First-principles data

With DFT (PBE), we obtain for Ga2InO6Sc (#146) (+1.5% biaxial strain in the (0001) plane) a volume of 12 Å^3/atom.

With rev-vdW-DF2, we obtain for MoSe4Ti (#187) a volume of 21 Å^3/atom.

In the lab, HfO2 (P21/c) shows a volume of 11.53 Å³/atom (diffraction). Calculations on monoclinic HfO2 (P21/c) with DFT (r2SCAN) yield a volume of 12 Å^3/atom.

Calculations on Co2Si2TiV (#31) with DFT (r2SCAN) yield a volume of 12 Å^3/atom.